Computed values

[DFT-HSE06] GaMg2CuS4 (space group Pmn2_1): calculated minimum vertical gap between the valence and conduction bands = 3.04 eV, bandgap calculated with spin–orbit coupling (SOC) = 3.03 eV
[DFT-HSE06] 2H-tungsten diselenide: calculated minimum vertical gap between the valence and conduction bands = 1.93 eV, bandgap calculated with spin–orbit coupling (SOC) = 1.44 eV [experiment: smallest direct gap 1.78 eV (2H, single crystal, 117 K, A exciton series limit, n = 2 to 5, thickness above 200 nm, exciton absorption series), band gap 1.2 eV (2H)]